At the DFT-HSE06 level, the (110) face of Ti2Pd3 (Cmcm) (13.3 Å film) shows a computed band gap of 0.00 eV.
At the DFT-r2SCAN level, the (010) face of Ga2Al3As3Sb2 (Imm2) (8.3 Å film) shows a computed band gap of 0.99 eV.
According to HSE06+D3, an atomically thin sheet of Al2Se5 (C2/m) (4 layers) has a computed band gap of 2.24 eV.
At the DFT-HSE06 level, the (001) face of Ba2Sr2Zn (I4/mmm) (13.4 Å film) shows a computed band gap of 0.00 eV.
According to DFT-HSE06, the (110) face of MgZr2Pt (P4mm) (9.4 Å film) has a computed band gap of 0.00 eV.
According to vdW-DF-C09, CaAg2GeS4 (I222) has a computed band gap of 0.38 eV.
At the HISS+SOC level, the (010) face of Bi2Se2Te (Immm) (8.7 Å film) shows a computed band gap of 0.49 eV. Experiment gives bulk Bi2Se2Te (alloy, R-3m) a band gap of 0.25 eV (ARPES at 10-80 K).
At the DFT-r2SCAN level, a (010) thin film of AuSn4 (about 12 Å thick, with In for the outermost Sn) shows a computed band gap of 0.00 eV.
At the DFT (LDA) level, the (100) face of silver zinc phosphate (AgZnPO4) (I-4) (10.2 Å film) shows a computed band gap of 1.90 eV.
At the DFT-PBEsol level, a (100) thin film of dihafnium silicide (Hf2Si) (about 10 Å thick, with Nb for the outermost Hf) shows a computed band gap of 0.00 eV.
At the DFT-PBEsol level, LaYSbO2 (I4mm) shows a computed band gap of 0.00 eV.
According to mBEEF, the (100) face of HfAuN (I4/mmm) (7.7 Å film) has a computed band gap of 0.00 eV.
At the MN15-L level, NbVS6 (P-1) shows a computed band gap of 0.50 eV.
According to r2SCAN+SOC, the (100) surface of Mg3Ge2 (P43212) (8.0 Å film) has a computed band gap of 0.00 eV.
At the DFT-r2SCAN level, Ti4Co4Cu4Ga2AlIn (I-42m) shows a computed band gap of 0.00 eV.
According to HSEsol, the (110) surface of Ba2MgBi2 (Cmc21) (19.2 Å film) has a computed band gap of 0.93 eV.